DFT results

SnGeSSe$_{3}$ [P3m1, No. 156]; SevenNet-0+D3(BJ) (machine-learned potential); volume: 24 Å³/atom
Hg$_{2}$Zn$_{3}$SSe$_{4}$ [R3m, No. 160]; r2SCAN meta-GGA; volume: 25 Å³/atom
L21 MnIr$_{2}$Si; DFT-LDA; volume: 13 Å³/atom
Ba2IrZnS6 [Fm-3m]; r2SCAN meta-GGA; volume: 22 Å³/atom
Bi$_{2}$RuAlO$_{6}$ [R$\bar{3}$, No. 148]; r2SCAN meta-GGA; volume: 12 Å³/atom
wurtz-stannite Cu$_{2}$CdSiS$_{4}$, +1.5% biaxial strain in the (010) plane; r2SCAN meta-GGA; volume: 19 Å³/atom; vs observed: unstrained Cu2CdSiS4 (Pmn21): volume = 19.24 Å³/atom (diffraction)
MgZn$_{3}$Se$_{3}$Te [P3m1, No. 156]; DFT (PBEsol); volume: 25 Å³/atom
Cs$_{2}$NiBrCl$_{5}$ [I4mm, No. 107], +2.4% biaxial strain in the (001) plane; PET-OMat-S (machine-learned potential); volume: 33 Å³/atom
Ti$_{3}$HfC$_{3}$ [Cmcm, No. 63]; r2SCAN meta-GGA; volume: 12 Å³/atom
CuPt-ordered Ga2PAs [R3m], at 1.5 GPa; r2SCAN meta-GGA; volume: 21 Å³/atom
Au$_{5}$Zn [P$\bar{6}$2m, No. 189], -1% uniaxial strain along [0001]; DFT (PBEsol); volume: 17 Å³/atom
SiSSe [P2$_{1}$/c, No. 14], -1% uniaxial strain along [001]; DFT-LDA; volume: 23 Å³/atom
CdAl$_{4}$Se$_{7}$ [C2/c, No. 15]; DFT (PBEsol); volume: 26 Å³/atom
AsS [Fm$\bar{3}$m, No. 225]; SCAN+rVV10; volume: 19 Å³/atom; vs observed: AsS (P21/c): volume = 24.91 Å³/atom (296 K, diffraction)
Sr2Pt4Ga3Al [P-4m2], +1% uniaxial strain along [001]; r2SCAN meta-GGA; volume: 20 Å³/atom
Rh$_{7}$Au [Fm$\bar{3}$m, No. 225]; HSE12s; volume: 14 Å³/atom